At the r2SCANh level, Ga1 O12 Sb1 Ti4 in P2/m shows a magnetic moment per atom of 0.00 μB per atom.
According to r2SCAN+rVV10, As2 Bi4 S3 in Pnma has an average volume per atom of 26.4 Å³/atom.
At the r2SCAN+rVV10 level, In2 Pt1 Se5 in P-3m1 shows a magnetic moment per atom of 0.00 μB per atom.
At the r²SCAN level, Ge1 Ni1 Pd1 in P4/nmm shows an energy released in the reaction with solid sulfur of 0.58 eV per S atom and a mass of S taken up in step 1 relative to initial sample mass of 13.5 %.
According to r²SCAN, chalcopyrite InAlAs2 in I-42d has an incompressibility of 67 GPa.
At the r²SCAN level, Nb1 O3 Rb1 in P4mm shows a magnetic moment per atom of 0.00 μB per atom.
At the r2SCAN+rVV10 level, Ba1 O7 W2 in P21/c shows a magnetic moment per atom of 0.00 μB per atom.
According to HSE, Ir1 Mg1 O6 Pb2 in C2/m has a computed electronic band gap of 0.58 eV.
At the r2SCAN+rVV10 level, Al1 Ge4 Nb1 Rb12 S18 in Cm shows an average volume per atom of 30.3 Å³/atom.
According to r2SCAN+rVV10, Al1 Mg1 Sb1 in P3m1 has an average volume per atom of 24.7 Å³/atom.
At the r²SCAN level, Mn4Si3 in R-3 shows a ρ_calc of 5.77 g/cm³, an energy above the convex hull of competing phases of 75 meV/atom, an energy of cohesion of 4.13 eV/atom and a D(E_F) of 0.25 per eV per atom.
According to r²SCAN, Au1 Mg1 Ti2 in F-43m has a site magnetic moment (max.) of 1.50 μB, a net magnetization of 0.51 T, an abs((N_↑ − N_↓)/(N_↑ + N_↓)) at E_F of 49 % and a min(E_non-FM) − E_FM of 66 meV per magnetic atom.
At the r²SCAN level, B1 W4 Y1 in P21/c shows a magnetic moment per atom of 0.00 μB per atom.
At the r²SCAN level, Ge1 Mn1 Pd1(201) surface in Pnma shows a surface energy σ of 1.22 J m⁻².
At the r²SCAN level, Ca1 N2 Ti1 in I41/amd shows an enthalpy of formation of -1.43 eV/atom.
According to r2SCAN+rVV10, ZnSbCl7 in C2/m has an enthalpy of formation of -1.06 eV/atom.
According to r²SCAN, NaRuSiO5 in C2/c has a site magnetic moment (max.) of 1.34 μB, a net magnetization of 0.00 T and a min(E_non-FM) − E_FM of -197 meV per magnetic atom.
According to r²SCAN, Ca2 H6 Ru1 in Fm-3m has an enthalpy of formation of -0.71 eV/atom.
According to r2SCAN+U, AlRhTiO5 in P2/c (no spin) has an average volume per atom of 9.9 Å³/atom.
According to r²SCAN, As5 Cr3 Eu1 Ti1 in P63mc has an average volume per atom of 19.5 Å³/atom.
At the r²SCAN level, Ga1 O3 Tl1 in P63/mmc (remark: with spin-orbit coupling) shows an energy above the convex hull of competing phases of 31 meV/atom.
At the r²SCAN level, Nb2 O6 Ru1 in P321 shows a ρ_calc of 6.38 g/cm³, an energy above the convex hull of competing phases of 22 meV/atom and an energy of cohesion of 6.45 eV/atom.
According to r²SCAN, K3 Mg3 Mn2 P9 Zn7 in Cm has an enthalpy of formation of -0.57 eV/atom.
At the r2SCAN+rVV10 level, Ni1 Te5 Ti2 in R-3m shows a ρ_calc of 6.40 g/cm³, an energy above the convex hull of competing phases of -5 meV/atom, an energy of cohesion of 4.09 eV/atom and a D(E_F) of 0.42 per eV per atom.
At the r²SCAN level, Bi8 Br18 Ca21(100) surface in Fm-3m (remark: may be polar) shows a surface energy σ of 0.31 J m⁻².
Experimentally, N4 Zr3 (Pnma) has a Young's modulus of 171.5 GPa (film, mean of five paired hardness and modulus readings). According to r²SCAN, N4 Zr3 in R-3m has a shear modulus G of 77.3 GPa and a Young's modulus of 207 GPa.
At the r2SCAN+rVV10 level, ScTi2Se6 in P-31m shows a ρ_calc of 5.00 g/cm³, an energy above the convex hull of competing phases of 59 meV/atom, an energy of cohesion of 4.72 eV/atom and a D(E_F) of 0.26 per eV per atom.
According to r²SCAN, Ag2 Pd5 Si3 in P21/m has an enthalpy of formation of -0.47 eV/atom.
According to r2SCAN+DMFT at 600 K with U = 5.6 eV and a fixed double counting, paramagnetic, Hf1 Mn8 Ti2 Zr1 in R3m (u: 5.6, double counting: fixed, bands: r2scan, kelvin: 600) has a PM-state E_gap (DMFT) of 0.0 eV, a largest screened local moment along one axis from paramagnetic DMFT of 1.00 μB and a largest unscreened (instantaneous) local moment along one axis within DMFT of 2.30 μB.
At the r²SCAN level, Al2 Ge1 Mn2 Ru1 in P4/mmm shows a shear modulus G of 65 GPa and a Young's modulus of 164 GPa.
According to r²SCAN, C2 Mn2 Mo1(001) surface in Cmcm has a workfunction of 4.11 eV.
At the BEEF-vdW against the same mixture relaxed again level, B4 C3 V3 W2 in P-6m2 (compare: mixture) shows a reaction energy for formation from competing phases with the BEEF-vdW functional of 64 meV/atom.